Simulation summary

1. NaSe2Tb (space group R-3m, no. 166): WC largest spin moment on one atom 5.876 μB
2. LaMnO6Sb (space group P312, no. 149), +2% (0001) biaxial strain, out-of-plane dimension fixed: hybrid DFT (HSE06) largest spin moment on one atom 2.816 μB
3. Se2Te4V3 (space group P-6m2, no. 187): vdW-DF-cx+SOC largest spin moment on one atom 0.904 μB, largest orbital moment on one atom, in size 0.015 μB
4. AlF6NiTl (space group P312, no. 149), +3.6% (0001) biaxial strain, out-of-plane dimension fixed: DFT-PBEsol largest spin moment on one atom 1.657 μB, energy relative to the unstrained cell 15.37 meV/atom, mean in-plane stress, positive in tension 4.357 GPa
5. Tl2MnSnTe4 (space group I-42m), -1% biaxial strain in the (001) plane: DFT-PBEsol largest spin moment on one atom 3.973 μB, energy relative to the unstrained cell 1.037 meV/atom, mean in-plane stress, positive in tension -0.470 GPa
6. TiVSn2S8 (space group P2/m): HSE06+D3(BJ) largest spin moment on one atom 1.059 μB
7. Na3NiO2 (space group P42/mnm): DFT (r2SCAN) largest spin moment on one atom 0.858 μB
8. Al2CoO8Se (space group Cmmm, no. 65): HSEsol largest spin moment on one atom 0.831 μB
9. V2MoSe6 (space group P-6m2), +2% uniaxial strain along [11-20], other dimensions held: r2SCAN+rVV10 largest spin moment on one atom 1.143 μB, energy relative to the unstrained cell 3.761 meV/atom, uniaxial stress, positive in tension 2.845 GPa
10. AsMnNaO4 (space group I-4, no. 82), ↑↑↓: PBEsol+SOC largest spin moment on one atom 4.320 μB, largest orbital moment on one atom, in size 0.001 μB, energy relative to the parallel start -6.327 meV per Mn atom
11. manganese monoxide (MnO) (space group R-3m, no. 166): DFT-PBEsol largest spin moment on one atom 3.977 μB [lab value: ordered moment = 4.61 μB (for Mn, 2 K, neutron powder diffraction)]
12. MnO8Pb3 (space group R-3m, no. 166): LDA+U largest spin moment on one atom 3.189 μB